FeInZr2(1 1 0) surface in P4/mmm, film thickness 4.4 Å by LDA (remark: doubtful: it includes the strain energy of another functional's geometry) → surface energy σ 1.63 J/m^2
Pd2Ag7 in P-62m, neutral Pd vacancy, 27-atom cell, Ag-rich by HSE06 (remark: doubtful: it includes the strain energy of another functional's geometry) → formation energy E_f 0.61 eV
AuCu2Mg(1 0 0) surface in I4/mmm, film thickness 7.7 Å by HSEsol+SOC → calculated energy band gap 0.00 eV
Au2In(1 0 1) surface in I4/mcm, film thickness 6.8 Å by PBEsol → work function φ 4.61 eV
orthorhombic O5V2 in Pmmn, bismuth at the vanadium position (Bi_{V}), on 1 of 8 sublattice sites by HSE06 (remark: doubtful: it relaxed to a cell whose proportions differ from the given one's by over 8%) → calculated maximum gap around the Fermi energy 2.935 eV, calculated energy gap between occupied and unoccupied states 2.935 eV [expt.: undoped O5V2 (orthorhombic layered (Pmmn)): optical gap = 2.3 eV (single crystal, 300 K, transmission EELS)]
NbW4(1 0 0) surface in C2/m, film thickness 6.5 Å by PBEsol → work function φ 4.40 eV
Al3Ca2MgPt4 in P-4m2 by HSE06 → D(E) averaged from about 0.4 eV below to about 0.4 eV above EF 0.334 states/eV per atom
GaNiPtSc(11-20) surface in P-6m2, film thickness 10.4 Å by MACE-MPA-0 (machine-learned potential) → surface energy σ 1.38 J/m^2
Cs3GaO6Tl2 in C2/m by PBEsol → calculated energy band gap 1.20 eV
Mo7V5 in C2/m by HSE06 (remark: doubtful: it includes the strain energy of another functional's geometry) → heat of formation -0.13 eV per atom
In2SnTi5(1 0 0) surface in I4/mmm, film thickness 4.1 Å by SevenNet-0 (machine-learned potential) → surface energy σ 1.37 J/m^2
Al2GaGeRhSc3Sn in Pm by r2SCAN → mean atomic volume 18.3 Å³/atom
Nb2O8ScY in I-4 by LAK → electron band mass 4.09 m_0
CoSe, tellurium at the selenium position (Te_{Se}) in a sheet, on 1 of 18 sublattice sites by r2SCAN → substitution energy 0.45 eV
As4Hf3Ti in P3m1 by r2SCAN (remark: without LO-TO splitting) → highest optical phonon frequency at Γ 276 cm-1
BiGeLiTe3(11-20) surface in P3m1, film thickness 6.4 Å by LDA → ionisation energy 5.03 eV
CuAu-type IrNb, aluminum at the iridium position (Al_{Ir}), on 1 of 16 sublattice sites by r2SCAN → lattice parameter a 2.855 Å, unit cell dimension c 3.897 Å, average distance from the impurity site to the 12 nearest atoms 2.863 Å, lattice volume change on a per-atom basis 0.276 %
MoNbW4(1 0 0) surface in Cmm2, film thickness 9.5 Å by HSE06 → D(E) averaged from about 0.2 eV below to about 0.2 eV above EF 0.572 states/eV per atom
Mo2NbTa(0 1 0) surface in Cmm2, film thickness 6.9 Å by PBEsol → surface energy σ 2.88 J/m^2
Bi4MoO12W in Cm by PBEsol (remark: doubtful: the cell and its end members may not have kept one structure) → E_mix (ref. Bi2WO6 and Bi2MoO6, both C2/m) -0.260 meV per atom
Ba4Bi5Pb2 in P2/m by r2SCAN → density 7.735 g cm⁻³, mean distance to the closest neighbouring atom 3.307 Å, lattice parameter a 8.387 Å, lattice constant b 5.138 Å, unit cell dimension c 10.03 Å, lattice parameter β (conventional cell) 94.27 deg
Cl2Se2Zr in C2/m by rev-vdW-DF2 → heat of formation -1.43 eV per atom
spinel Fe2MnO4 in Fd-3m, ruthenium at the iron position (Ru_{Fe}), on 1 of 8 sublattice sites by PBEsol (remark: doubtful: the cell isn't fully relaxed) → substitution energy 1.66 eV
Rb2PtC6N6 in P-31m by DD-RSH-CAM → calculated energy band gap 10.44 eV
VRh5 in Cmmm, (010) surface, 5.6 Å film by r2SCAN → work function φ 4.73 eV
Cu3Pt4(1 0 0) surface in I4/mmm, film thickness 5.4 Å by HISS (remark: doubtful: it includes the strain energy of another functional's geometry) → surface energy σ 1.80 J/m^2
Al4AsGaSb4 in Imm2 by HSEsol → calculated lowest direct band-gap energy E_dir 1.234 eV, hole conductivity effective mass (directional harmonic mean) 0.194 m_0
NbO10VW2 in P4mm, neutral vacancy on the oxygen sublattice (v_{O}) (next to 1 Nb and 1 W), 28-atom supercell, referenced to the pure elements by r2SCAN+rVV10 (remark: doubtful: it includes the strain energy of another functional's geometry) → formation energy E_f 5.91 eV
CdHgS2(1 0 0) surface in Pna2_1, film thickness 14.3 Å by PBEsol → ionisation energy 5.71 eV
BrEu2H3 in P-3m1 by HSEsol → calculated energy band gap 0.84 eV
ScTiP in P4/nmm, (001) surface, 14.1 Å film by PBEsol+DMFT → largest paramagnetic-state d-shell local moment at long times 0.153 Bohr magnetons, largest instantaneous d-shell magnetic moment 1.643 Bohr magnetons, quasiparticle mass enhancement 1.101
Mo3S7SeTi in Pm, neutral vacancy on the sulfur sublattice (V_{S}) (site 7 of 7), 24-atom supercell, referenced to the pure elements by mBEEF (remark: doubtful: it includes the strain energy of another functional's geometry) → formation energy E_f 2.91 eV